Simulation summary

monoclinic PbSnSe2 (#10); AM05; calculated energy separation between the highest filled and lowest empty states: 0.000 eV
SrCuMnGe2 (I-4m2), (100) surface, 8.4 Å film; PET-OMat-S (machine-learned potential); E_surf: 1.0 J m-2
Sc2SbO2 (I4/mmm); DFT-PBEsol; average DOS within approximately ±0.4 eV of the Fermi level: 0.129 states/eV per atom
trigonal ZrP2O6F2 (#164), 2D form, 2 layers thick; HSE06+D3; conduction band minimum below the vacuum level: 3.1 eV
CrFeSb4 (P2/m); DFT-r2SCAN; minimum interatomic distance: 2.567 Å
monoclinic Cs2SiH2F4 (#12); WC (remark: doubtful: it includes the strain energy of another functional's geometry); formation energy from the elements: -2.2 eV atom⁻¹
orthorhombic CdZnSSe (#31); DFT-HSE06; calculated E_gap: 2.2 eV [experimental value: Cd0.5Zn0.5S0.5Se0.5 (wurtzite, P63mc): band gap = 2.45 eV (film, 300 K, optical transmission)]
CsHgTlCl6 (P312), (11-20) surface, 13.7 Å film; N12-SX; calculated Eg (direct): 3.597 eV
monoclinic HfZr2Cr2N5 (#12); DFT-PBEsol; magnetic moment per atom: 0.5 μ_B/atom
Ti2TaAl9 (C2/m), (100) surface, 6.8 Å film; EAM (force field); E_surf: 0.9 J m-2
tetragonal Ru4Zn2GaGe (#123), aluminum replacing germanium, 1 in every 4 substituted; rev-vdW-DF2 (remark: doubtful: it includes the strain energy of another functional's geometry); substitution energy: -0.5 eV
monoclinic AlBN2 (010) surface (#7), 16.9-Å-thick slab; DFT-HSE06; ionisation energy: 5.6 eV
MnBiO4 (I41/amd); PBEsol+SOC; magnetic moment per atom: 0.3 μ_B/atom
rhombohedral InGeBr3 (#148); HSEsol; calculated E_gap: 2.0 eV
ZrPd6Au2 (C2/m), neutral Pd vacancy (next to 4 Au, 5 Pd and 3 Zr), 36-atom cell, from the pure elements; DFT-PBEsol; formation energy E_f: 1.7 eV
rhombohedral ZrPtNi3Pd (#160); SevenNet-l3i5 (machine-learned potential); bulk elastic modulus: 168 GPa
orthorhombic PtSnTe (#29); PET-OMAD-S (machine-learned potential); lowest ω_opt(Γ) (< 0 if imaginary): 63.23 cm⁻¹
rhombohedral Ti8CN4 (#166), neutral nitrogen vacancy (site 2 of 2), 26-atom supercell, elemental reference states; DFT-PBEsol; formation energy E_f: 4.7 eV
trigonal Cd2HgSSe2 (11-20) surface (#156), 8.5-Å-thick slab; DFT-HSE06; calculated Eg (direct): 1.938 eV
Sr3CaGe2S8 (C2); DFT-HSE06; V/N: 27 Å³/atom
rhombohedral ordered InTe0.5S0.5 (#160); HSE06+D3; calculated E_gap: 1.0 eV
cubic UAl3 (111) surface (#221), 4.9-Å-thick slab; DFT-PBEsol (remark: not the ground state; doubtful: differences from other cells or methods may come from unequal k-meshes, smearings or other settings); maximum site-projected spin moment: 1.965 μB
tetragonal RbLi2F3 (100) surface (#139), 5.8-Å-thick slab; MS-B86bl (remark: doubtful: it includes the strain energy of another functional's geometry); E_surf: 0.3 J m-2
Hf6CuZn5 (Immm), (001) surface, 20.7 Å film; DFT-HSE06 (remark: doubtful: it includes the strain energy of another functional's geometry); E_surf: 1.9 J m-2